HSE06 gives CuGa2AsTe2 (Cc) a computed band gap Eg of 1.1 eV. DD-r2SCANH with spin-orbit coupling gives LaBiO2I2 (P4mm, no. 99) a computed band gap Eg of 2.3 eV. PBEsol gives YZrSn (P4/nmm) a computed band gap Eg of 0.0 eV. evGW0 predicts that Mg3Zn12SnS16 (I-43m, no. 217) has a computed band gap Eg of 2.4 eV. HSE06 predicts that MgAl2Te4 (I-4) has a computed band gap Eg of 3.0 eV. r2SCANh predicts that ScCrO3 (Pnma) has a computed band gap Eg of 3.8 eV. PBEsol gives TiTa2Se4 (C2/m, no. 12) a computed band gap Eg of 0.0 eV. r2SCAN gives Hf36NiSi17C18 (P-6m2, no. 187) a computed band gap Eg of 0.0 eV. an optimally tuned hybrid with spin-orbit coupling predicts that TiSn2O6 (P42/mnm, no. 136) has a computed band gap Eg of 4.0 eV. HSE06 gives rock-salt CaTe (Fm-3m) a computed band gap Eg of 2.3 eV. In the lab, it shows an optical gap of 4.1 eV. r2SCAN gives Ti3C2Se2 (R-3m, no. 166) a computed band gap Eg of 0.0 eV. r2SCAN+U predicts that Ca16Cr15TeO48 (P-1, no. 2) has a computed band gap Eg of 0.3 eV.